First-principles data

r2SCAN+rVV10 predicts that the cobalt aluminum chromium sulfide CoAlCrS4 [P3m1] has a largest atomic moment of 2.75 μB, a magnetisation of 0.00 T, a size of the spin polarisation at Fermi level of 0.0 % and a lead of parallel spins over the best other order of -88.4 meV per magnetic atom.

r²SCAN predicts that the cesium silver tin chloride Cs2AgSnCl5 [Ima2] has a calculated band gap of 3.0 eV.

r²SCAN predicts that holmium digermanate (Ho2Ge2O7) [P41212] has a formation energy of -2.9 eV/atom.

r2SCAN, from the Fermi surface gives diiron nitride (Fe2N) [P63/mmc] a mean plasma frequency of 1.82 eV.

HSE06 predicts that lithium metavanadate (LiVO3) [R3c] has a calculated least direct gap of 4.06 eV. As measured, LiVO3 (C2/c) has a band gap of 3.1 eV (powder, 295 K, diffuse reflectance).

r2SCAN+rVV10, harmonic gives the cesium copper cadmium telluride CsCuCdTe2 [I-4m2] (element: Cu) a lowest optical phonon at Γ (negative if imaginary) by r2SCAN of 26 cm⁻¹, a highest phonon at Γ without the LO shift by r2SCAN of 157 cm⁻¹, a lowest phonon among the waves that double the cell (negative if imaginary) by r2SCAN of 9 cm⁻¹, a most imaginary phonon (negative, or 0 if there is none) by r2SCAN of 0 cm⁻¹, a top of the phonon spectrum by r2SCAN of 166 cm⁻¹ and a mean phonon frequency by r2SCAN of 78 cm⁻¹.

r2SCAN with spin-orbit coupling gives Na5BaPbBi intermetallic [R3m] a band gap by r2SCAN with spin-orbit coupling of 0.00 eV and a topological band gap by r2SCAN of 0.00 eV.

a learned potential, Reuss's bound at 300 K, on a structure that the potential relaxed and DFT didn't gives Sr3BAsO3 [P63/mmc] a Reuss bulk modulus at 300 K by a learned potential of 57.5 GPa.

HSE06 gives YSeCl [Pnma] a calculated least direct gap of 3.89 eV.

HSE06 predicts that SiH2 [C2/m] has a calculated least direct gap of 3.82 eV.

r²SCAN gives the hafnium titanium indium carbide HfTiInC [P63mc] a phonon-limited resistivity at 300 K along the best direction in r2SCAN of 9.22 μΩ cm, a ratio of the highest to the lowest resistivity by direction in r2SCAN of 5.22, a phonon-limited resistivity at 77 K by Ziman's formula in r2SCAN of 1.55 μΩ cm, a rise of the phonon-limited resistivity with temperature at 300 K in r2SCAN of 0.405 % per K, a Drude lifetime of the electrons at 300 K in r2SCAN of 26.8 fs and a plasma energy in r2SCAN of 3.80 eV.

r²SCAN gives the lithium indium titanium sulfide LiInTiS4 [Imma] a density of 3.44 g/cm³, an energy above competing phases of 53 meV/atom and a cohesive energy of 4.16 eV/atom.

HSE06 predicts that the calcium copper phosphide CaCuP [P63/mmc] has a calculated band gap of 0.6 eV. In experiments on CaCuP (hexagonal, planar Cu-P sheets, P63/mmc), the band gap is 0.9 eV (film, optical transmission and reflection).

PBEsol predicts that Li3BiBrCl5 [P1] has a density of 3.57 g/cm³.

r²SCAN gives lanthanum gallium oxide (LaGaO3) [Imma] (remark: without LO-TO splitting) a highest zone-center phonon frequency of 718 cm-1.

r2SCAN+rVV10 gives CsCuO2 [Cmcm] a calculated least direct gap of 1.70 eV.